Computed values

With DFT-HSE06, we obtain for cadmium beryllium selenide (Cd3BeSe4) in No. 160 an atomic volume of 25.9 A^3/atom.
Calculations on yttrium silver lead sulfide (YAgPb2S4) in No. 10 with DFT-HSE06 yield a CBM effective mass of 0.31 mₑ.
Calculations on Ti3AlN4 in Pm-3m with PET-OMAD-S (machine-learned potential) yield a modulus of rigidity (Hill average) of 179.6 GPa, a Young's modulus (Voigt–Reuss–Hill average) of 444.8 GPa, a frequency of the highest optical mode at Γ in the computed cell of 609.9 1/cm, a mixing energy relative to AlN and TiN in the Fm-3m structure of 98.86 meV atom⁻¹, a νH of 0.238 and a speed of sound (longitudinal, polycrystalline) of 10.09 km s⁻¹.
With optB86b-vdW, we obtain for CdAl4P4Se in No. 160 a CBM effective mass of 0.36 mₑ.
With DFT-r2SCAN, we obtain for Rb2TlRhF6 in Fm-3m an atomic volume of 18.8 A^3/atom.
With sX-LDA, we obtain for ordered Ge0.25Si0.75 in No. 115 a computed Eg^dir of 0.890 eV.
With HSE03+SOC, we obtain for Al4NSb3 in I-42m (+4.5% uniaxial strain along [110]) a computed band gap Eg of 0.16 eV.
With DFT-r2SCAN, we obtain for the V-Ir-Co compound VIrCo in No. 194 ((0001) plane strained biaxially by +0.75%) a DOS within ~0.2 eV of EF of 0.654 states/eV per atom, an energy difference ΔE with respect to the unstrained lattice of 2.748 meV atom⁻¹ and a mean in-plane normal stress in the tension-positive convention of 4.758 GPa.
Calculations on NbPt3 in Pm-3m with DFT-HSE06 yield an atomic volume of 15.5 A^3/atom. Experimentally, NbPt3 (P21/m) has a volume of 15.35 Å³/atom (diffraction).
With DFT-HSE06, we obtain for Mo2Si3C5 in No. 160 ((0001) plane strained biaxially by +2%) a computed band gap Eg of 0.00 eV.
With DFT-HSE06, we obtain for Zn2GeTe4 in I-4 a computed Eg^dir of 1.215 eV.
With r²SCAN+D3(BJ), we obtain for barium zinc oxide (BaZn2O3) in No. 71 an ε∞ (isotropic average) of 4.366 and a n_avg (long-wavelength limit, mean over directions) of 2.090.
With SOGGA, we obtain for InAl6Sb3As4 in No. 12 an atomic volume of 20.6 A^3/atom.
With DFT-PBEsol, we obtain for silver titanium arsenide (AgTi2As3) in No. 115 a DOS within ~0.2 eV of EF of 0.508 states/eV per atom, a modulus of rigidity (Hill average) of 39.62 GPa, a Young's modulus (Voigt–Reuss–Hill average) of 107.4 GPa, an elastic constant C11 of 197.7 GPa, an elastic constant C12 of 116.7 GPa and an elastic constant C13 of 74.13 GPa.
Calculations on CdEr3N in Pm-3m with MACE-MPA-0 (machine-learned potential) yield a heat of formation of -0.90 eV per atom.
With DFT-PBEsol, we obtain for Al6N2P2SbAs in No. 1 a DOS within ~0.4 eV of EF of 0.096 states/eV per atom, a modulus of rigidity (Hill average) of 47.01 GPa, a Young's modulus (Voigt–Reuss–Hill average) of 121.0 GPa, a νH of 0.286, a speed of sound (longitudinal, polycrystalline) of 6.701 km s⁻¹ and a speed of sound (shear waves, polycrystal) of 3.666 km s⁻¹.